Simulation summary

Calculations on orthorhombic URh2Sn (Pnma, No. 62) with DFT-r2SCAN yield a volume of 18.9 Å³ per atom.
With DFT-r2SCAN, we obtain for La<sub>3</sub>BiO<sub>6</sub> (R-3) a volume of 18.1 Å³ per atom.
Calculations on ZnTiNb<sub>2</sub>O<sub>8</sub> (P2) with r²SCAN+rVV10 yield a volume of 10.9 Å³ per atom.
Calculations on Fe<sub>3</sub>Zn<sub>5</sub> (Cmmm) with DFT-r2SCAN yield a volume of 12.8 Å³ per atom.
With r²SCAN+rVV10, we obtain for AlTi3N4 (Pm-3m) a volume of 9.2 Å³ per atom.
With DFT-HSE06, we obtain for ordered HgSn<sub>0.5</sub>Si<sub>0.5</sub>P<sub>2</sub> (I-42m) a volume of 23.1 Å³ per atom.
Calculations on Zr<sub>20</sub>Ru<sub>4</sub>Sb<sub>8</sub>H (P1) (NM calculation) with DFT-r2SCAN yield a volume of 21.0 Å³ per atom.
Calculations on RbCu4Se3 (P4/mmm) with DFT-r2SCAN yield a volume of 20.1 Å³ per atom.
With DFT-HSE06, we obtain for La2ReO5 (I4/m) a volume of 15.0 Å³ per atom.
Calculations on TbCrTeO<sub>6</sub> (P-31c) with r²SCAN+rVV10 yield a volume of 12.2 Å³ per atom.
With optB86b-vdW, we obtain for TlAl<sub>16</sub>Sb<sub>15</sub>O<sub>48</sub> (R3) a volume of 14.1 Å³ per atom.
With r²SCAN+U, we obtain for Y<sub>5</sub>W<sub>2</sub>O<sub>12</sub> (C2/m) a volume of 13.2 Å³ per atom.
With DFT-HSE06, we obtain for LiSr<sub>17</sub>Cu<sub>18</sub>P<sub>18</sub> (P3m1) a volume of 20.7 Å³ per atom.
Calculations on Sc<sub>2</sub>AlSi<sub>2</sub> (P4/mbm) with r²SCAN+rVV10 yield a volume of 17.2 Å³ per atom.
Calculations on Sr<sub>2</sub>AuSb (Fm-3m) with r²SCANh yield a volume of 30.7 Å³ per atom.
Calculations on chalcopyrite CuGaTe2 (I-42d) with r²SCAN+rVV10 yield a volume of 27.0 Å³ per atom.
With DFT-PBEsol, we obtain for KSrTa2O6 (P4/mmm) a volume of 12.8 Å³ per atom.
Calculations on Zn<sub>2</sub>GeS<sub>4</sub> (I-42m) with DFT-r2SCAN yield a volume of 21.2 Å³ per atom.
Calculations on CrFe<sub>3</sub>As<sub>4</sub> (Pm) with DFT-r2SCAN yield a volume of 14.9 Å³ per atom.
Calculations on Ti<sub>2</sub>SiAs<sub>3</sub> (P-4m2) with DFT-r2SCAN yield a volume of 16.1 Å³ per atom.
With r²SCAN+rVV10, we obtain for La<sub>5</sub>Pb<sub>3</sub> (P6<sub>3</sub>/mcm) a volume of 34.9 Å³ per atom.
Calculations on PrTh<sub>4</sub>N<sub>5</sub> (I4/m) with DFT-r2SCAN yield a volume of 17.3 Å³ per atom.
With r²SCAN+rVV10, we obtain for Zr<sub>3</sub>SnC (Pm-3m) a volume of 18.9 Å³ per atom.
With r²SCAN+D4, we obtain for moncheite (PtTe<sub>2</sub>) a volume of 25.1 Å³ per atom. Measurements on it find a volume of 24.43 Å³/atom (diffraction).
With DFT-r2SCAN, we obtain for Mg<sub>2</sub>CdTe<sub>3</sub> (Cc) a volume of 34.2 Å³ per atom.
With DFT-r2SCAN, we obtain for Sm<sub>3</sub>Cu<sub>4</sub>Sn<sub>4</sub> (Immm) a volume of 21.2 Å³ per atom.
With r²SCAN+rVV10, we obtain for BaCdSe2 (Pnma) a volume of 29.6 Å³ per atom.
Calculations on CaBi2Ta2O9 (Cmc21) with HSEsol yield a volume of 13.1 Å³ per atom. Measurements on it find a volume of 13.21 Å³/atom (diffraction).
Calculations on Pb<sub>31</sub>VSe<sub>32</sub> (Pm-3m) with r²SCAN+rVV10 yield a volume of 28.6 Å³ per atom.
With HSEsol, we obtain for orthorhombic Y<sub>2</sub>TiO<sub>5</sub> a volume of 13.0 Å³ per atom.
Calculations on B2 AgCd with DFT-r2SCAN yield a volume of 18.7 Å³ per atom. When it is measured, the volume is 18.46 Å³/atom (diffraction).
With DFT-r2SCAN, we obtain for Au2Ga2Sb (P-3m1) a volume of 20.8 Å³ per atom.